{"compound": "V2C", "space_group": "Fd-3m", "method": "DFT (PBEsol)", "wavenumber of the lowest-lying optical phonon at the Brillouin zone centre (negative if imaginary) [cm⁻¹]": 198.0}
{"compound": "ordered Sn₀.₂₅Ge₀.₃₇₅Si₀.₃₇₅", "space_group": "Cm, No. 8", "system": "+2% uniaxial strain along [100], other dimensions held", "method": "DFT (PBEsol)", "mean nearest-neighbour distance [Å]": 2.460, "minimum first-shell distance around Ge [Å]": 2.423, "largest Ge–ligand distance in the first coordination shell [Å]": 2.639}
{"compound": "RbLaO2", "space_group": "R-3m", "method": "HSE06@PBE", "theoretical Eg^dir [eV]": 4.875}
{"compound": "cubic lead titanium oxide", "system": "started as Pmmm", "method": "SevenNet-l3i5 (machine-learned potential)", "volume per atom [Å^3/atom]": 13, "lab value": "PbTiO3 (P4mm): volume 12.63 Å³/atom (diffraction)"}
{"compound": "rutile germanium oxide", "space_group": "P4₂/mnm, No. 136", "method": "DFT-LDA", "ΔE relative to P3121 [meV atom⁻¹]": -95.68}
{"compound": "RbO₃Br", "space_group": "R3m, No. 160", "method": "DFT (PBE)", "remark": "without LO-TO splitting", "highest optical phonon frequency at Γ [cm⁻¹]": 759}
{"compound": "titanium vanadium tungsten nitride TiVW₂N₂", "space_group": "C222, No. 21", "method": "DFT (PBEsol)", "average DOS within approximately ±0.4 eV of the Fermi level [states/eV per atom]": 0.440}
{"compound": "stannic sulfide", "system": "two-dimensional (2D) nanosheet", "method": "hybrid DFT (HSE06)", "theoretical Eg^dir [eV]": 2.749}
{"compound": "perovskite-type YRh3B", "space_group": "Pm-3m", "system": "+4.5% biaxial strain in the (110) plane", "method": "DFT (PBE)", "volume per atom [Å^3/atom]": 16, "lab value": "unstrained YRh3B (Pm-3m): volume 14.44 Å³/atom (diffraction)"}
{"compound": "gallium aluminum oxide GaAlO₃", "space_group": "Cm, No. 8", "system": "+4.5% uniaxial strain along [100]", "method": "DFT (PBE)", "elastic strain energy [meV atom⁻¹]": 9.719, "uniaxial stress (tension positive) [GPa]": 6.843}
{"compound": "rhombohedral BiAlO₃", "space_group": "R3c, No. 161", "system": "+2% biaxial strain in the (0001) plane", "method": "PBE0@PBE", "theoretical energy gap [eV]": 4.9}
{"compound": "SrZnPF", "space_group": "P4/nmm, No. 129", "method": "SevenNet-0+D3(BJ) (machine-learned potential)", "volume per atom [Å^3/atom]": 18, "lab value": "volume 18.31 Å³/atom (diffraction)"}
{"compound": "wurtzite tin monocarbide", "system": "+1.5% biaxial strain in the (0001) plane, other dimensions held", "method": "DFT (PBE)", "wavenumber of the lowest-lying optical phonon at the Brillouin zone centre (negative if imaginary) [cm⁻¹]": 98.61}
{"compound": "Mg₂Gd₃Ni₆ intermetallic", "space_group": "Im3̄m, No. 229", "method": "PBE+U", "maximum local spin moment [μ_B]": 6.970}
{"compound": "Co4Ag3Al7", "space_group": "P3m1", "method": "DFT (PBE)", "volume per atom [Å^3/atom]": 15}
{"compound": "ordered Ge₀.₅Si₀.₅C", "space_group": "P6̄m2, No. 187", "method": "hybrid DFT (HSE06)", "theoretical Eg^dir [eV]": 1.229}
{"compound": "lithium iron nitride LiFeN", "space_group": "P6₃mc, No. 186", "system": "+1.5% uniaxial strain along [0001]", "method": "DFT (PBEsol)", "lattice constant a [Å]": 2.931, "unit-cell edge length c [Å]": 8.543, "crystallographic density Dx [g/cc]": 4.013, "mean nearest-neighbour distance [Å]": 1.918, "minimum first-shell distance around Fe [Å]": 1.759, "largest Fe–ligand distance in the first coordination shell [Å]": 1.759}
{"compound": "cadmium(II) telluride", "method": "PBE+D3(BJ)", "theoretical Eg^dir [eV]": 0.749, "lab value": "band gap 1.5 eV (bulk)"}
{"compound": "ordered LiMnP₀.₂₅As₀.₇₅", "space_group": "Amm2, No. 38", "method": "MACE-MPA-0 (machine-learned potential)", "formation energy per atom [eV atom⁻¹]": -0.5}
{"compound": "BaSrHf2O6", "space_group": "P4/mmm", "method": "DFT (PBE)", "electron effective mass [m₀]": 0.47}
{"compound": "In6Ga2Te3Se5", "space_group": "Pm", "system": "+2% biaxial strain in the (001) plane", "method": "r2SCAN+D3(BJ)", "elastic strain energy [meV atom⁻¹]": 5.781, "average of the two in-plane principal stresses (tension taken as positive) [GPa]": 1.488}
{"compound": "cubic boron monoarsenide", "method": "DFT (PBEsol)", "electron effective mass [m₀]": 0.29}
{"compound": "Ti₃Pt₃Ge₂Si", "space_group": "I4̄m2, No. 119", "method": "GLLB-SC", "remark": "doubtful", "electron effective mass [m₀]": 0.55}
{"compound": "Ga6SbBi5", "space_group": "Cm", "system": "-3% uniaxial strain along [010]", "method": "PET-MAD-S 1.6 (machine-learned potential)", "volume per atom [Å^3/atom]": 31}